Computed values

At the PBEsol0 level, rhombohedral ordered GeSe₀.₅Te₀.₅ in R3̄m, #166 shows a theoretical electronic band gap of 0.88 eV.
According to PBEsol, α-Si₃N₄ in P31c, #159 ((101̄0) plane strained biaxially by -0.5%) has a total energy per atom referenced to zero strain of 0.771 meV atom⁻¹ and a ⟨σ_∥⟩ (tension positive) of -2.320 GPa.
According to HSE06, GaInPSb in R3m (+1.6% uniaxial strain along [0001]) has a theoretical electronic band gap of 0.67 eV.
According to rev-vdW-DF2, Al3B3N5P in Amm2 has a theoretical lowest direct bandgap of 1.542 eV.
According to SevenNet-l3i5 (machine-learned potential), L21 AlTaFe₂ has a v_L (polycrystal) of 5.885 km s⁻¹, a polycrystalline shear wave velocity of 2.669 km s⁻¹ and a θ_D from elastic constants of 382.3 K.
According to revTPSS, tetragonal BiSbO₄ in P4̄m2, #115 (at a pressure of 5 GPa) has an electronic DOS in a window of about ±0.2 eV centered on the Fermi energy of 0.162 states/eV per atom.
According to PBE, rhombohedral Hf₇NbC₄ in R3m, #160 has an electronic DOS in a window of about ±0.4 eV centered on the Fermi energy of 0.434 states/eV per atom.
According to CHGNet 0.3.0 (machine-learned potential), alpha-La has an average volume per atom of 37.7 Å³ per atom. Experiment gives La (P63/mmc) a volume of 37.42 Å³/atom (diffraction).